## Cs$_{2}$AgAuCl$_{2}$Br$_{4}$(100) (I4/mmm), 3.8 Å slab
DFT (r2SCAN) results
valence band maximum below the vacuum level: 6.32 eV

## Nb$_{10}$Mo(001) (C2/m), 6.2 Å slab
hybrid DFT (HSE06) results
D(E) averaged from about 0.2 eV below to about 0.2 eV above E$_{F}$: 0.844 states/eV per atom

## MgPb$_{4}$S$_{4}$Se (Cm)
WC results
computed largest E$_{g}$ near the Fermi energy: 0.368 eV
computed energy gap between occupied and unoccupied states: 0.368 eV

## Ca$_{2}$PtPd(110) (Fm$\bar{3}$m), 9.7 Å slab
DFT (LDA) results
remark: doubtful
D(E) averaged from about 0.2 eV below to about 0.2 eV above E$_{F}$: 0.351 states/eV per atom

## MnCo$_{3}$Al$_{4}$(110) (P4/mmm), 6.0 Å slab
WC results
remark: doubtful: it includes the strain energy of another functional's geometry
surface energy: 2.44 J/m^2

## ordered Hf$_{0.75}$Zr$_{0.25}$O$_{2}$ (C2/m), Ge$_{\mathrm{Hf}}$ defect (site 1 of 2), 1/12 substitution
hybrid DFT (HSE06) results
computed largest E$_{g}$ near the Fermi energy: 4.835 eV
computed energy gap between occupied and unoccupied states: 4.835 eV

## Ni$_{3}$Se$_{4}$O$_{10}$Cl$_{2}$ (C2/m), Sb$_{\mathrm{Se}}$ defect, 1/8 substitution
DFT (r2SCAN) results
remark: not the ground state
length of lattice vector a: 7.334 Å
lattice constant b: 13.83 Å
unit cell dimension c: 5.714 Å
average distance from the impurity site to the 3 nearest atoms: 1.925 Å
lattice volume change on a per-atom basis: 0.837 %

## LaS$_{2}$ (lanthanum disulphide) (Pnma), (100)-oriented surface, 4.0 Å slab
hybrid DFT (HSE06) results
remark: doubtful: the cells may differ in a second way, such as a distortion that only some of them made, so their differences needn't come from the stated change
computed electronic band gap: 3.94 eV

## Ba$_{2}$SiSSe$_{3}$ (P2$_{1}$/m)
DFT (PBEsol) results
formation enthalpy: -1.52 eV per atom

## Cs$_{2}$ZnF$_{5}$ (P4/mmm), H$_{\mathrm{i}}^{0}$ defect, calculated in a cell of 32 atoms
v2-sregTM results
remark: doubtful: the average over energy may be far from the value at the Fermi level itself, and can even change the other way
D(E) averaged from about 0.4 eV below to about 0.4 eV above E$_{F}$: 0.491 states/eV per atom

## FrK$_{2}$Ag$_{3}$Bi$_{2}$ (R$\bar{3}$m)
hybrid DFT (HSE06) results
elastic stiffness coefficient c$_{44}$: 12.78 GPa
ν$_{H}$: 0.257
aggregate compressional wave velocity V$_{P}$: 2.197 km/s
polycrystalline transverse sound velocity: 1.256 km/s
Θ$_{D}$ (elastic): 126.2 K

## SrPuO4 (R-3m), P substituting for O (4-fold site), 1 in 16
hybrid DFT (HSE06) results
remark: doubtful: the cells may be in different spin or electronic states, so their differences needn't come from the stated change
D(E) averaged from about 0.4 eV below to about 0.4 eV above E$_{F}$: 0.123 states/eV per atom
spin polarisation of the electronic states near the Fermi level: 51.58 %
largest atomic spin magnetic moment: 2.667 μB

## AuCu2Zn (Pmmm), (110) surface, 4.4 Å film
DFT (PBEsol) results
remark: doubtful
D(E) averaged from about 0.2 eV below to about 0.2 eV above E$_{F}$: 0.381 states/eV per atom

## Sn2TiTe2Se4 (C2/m)
hybrid DFT (HSE06) results
remark: doubtful: it includes the strain energy of another functional's geometry
excess enthalpy over a mechanical mixture of P$\bar{3}$1m Sn$_{2}$TiSe$_{6}$ and P$\bar{3}$1m Sn$_{2}$TiTe$_{6}$: 17.47 meV atom⁻¹

## BaY$_{2}$S$_{3}$(10$\bar{1}$0) (P$\bar{3}$m1), 6.9 Å slab
DFT (r2SCAN) results
D(E) averaged from about 0.2 eV below to about 0.2 eV above E$_{F}$: 0.594 states/eV per atom

## CeTeCl (P4/nmm), (001) surface, 8.1 Å film
DFT (r2SCAN) results
surface energy: 0.39 J/m^2

## PtCu$_{5}$Zn$_{6}$ (Immm)
DFT (PBEsol) results
D(E) averaged from about 0.4 eV below to about 0.4 eV above E$_{F}$: 0.276 states/eV per atom

## Bi$_{2}$S$_{3}$ (bismuth sulphide) (P$\bar{1}$), Mg$_{\mathrm{Bi}}$ defect (site 2 of 3), 1/12 substitution
hybrid DFT (HSE06) results
computed largest E$_{g}$ near the Fermi energy: 1.311 eV
computed energy gap between occupied and unoccupied states: 0.000 eV
experimental value: undoped Bi2S3 (Pnma): band gap = 1.3 eV (298 K)

## Be$_{6}$NiZn (R$\bar{3}$m)
DFT (PBEsol) results
D(E) averaged from about 0.4 eV below to about 0.4 eV above E$_{F}$: 0.199 states/eV per atom

## RbAlSbH (R3m)
DSH results
computed largest E$_{g}$ near the Fermi energy: 2.866 eV
computed energy gap between occupied and unoccupied states: 2.866 eV

## HgZn$_{2}$SSe$_{2}$(010) (Cm), 8.0 Å slab
DFT (r2SCAN) results
conduction band minimum below the vacuum level: 4.14 eV

## Hf$_{6}$Zr$_{2}$C$_{4}$N (C2/m)
PET-MAD-S 1.6 (machine-learned potential) results
average volume per atom: 15.2 Å3/atom

## Cd5Se4Te (I-4), (100) surface, 4.9 Å film
hybrid DFT (HSE06) results
computed direct band gap: 2.522 eV
experimental value: CdSe0.8Te0.2 (alloy, P63mc): band gap = 1.56 eV (film, optical absorption)

## Ca$_{3}$AuAl$_{3}$Ge$_{2}$ (P31m), Tl$_{\mathrm{Al}}$ defect, 1/9 substitution
DFT (PBEsol) results
D(E) averaged from about 0.4 eV below to about 0.4 eV above E$_{F}$: 0.212 states/eV per atom